| Compound | Space group | Case | Method | Calculated smallest direct gap [eV] | observed |
|---|---|---|---|---|---|
| ScBiAl2O6 | R3 | - | DFT-PBE | 3.073 | - |
| ordered Ga0.5Al0.5As0.5Sb0.5 | R3m | - | GW (G0W0 from PBE) | 0.942 | - |
| K5AgSe3 | P-62m | ε_biax = +0.75% in the (0001) plane | HSE06@PBE | 1.953 | - |
| Na2MgSe2 | Ibam | -2.4% uniaxial strain along [001] | PBE0 | 3.828 | - |
| Si2CGe | I-42d | ε_biax = +1% in the (001) plane | PBE0@PBE | 1.580 | - |
| wurtzite-derived zinc silicon nitride | - | +3% [010] uniaxial strain | HSE06@PBE | 4.767 | - |
| hexagonal diamond (carbon) | - | - | GW (G0W0 from LDA) | 6.800 | C (diamond, Fd-3m): smallest direct gap = 7.02 eV (single crystal, 295 K, reflectance) |
| α-copper(I) tetrachloroaluminate | - | shear strain of +4.5% between the [001] and [110] directions | PBEsol+D3(BJ) | 2.739 | unstrained CuAlCl4 (P-42c): optical gap = 4.3 eV (powder, diffuse reflectance edge) |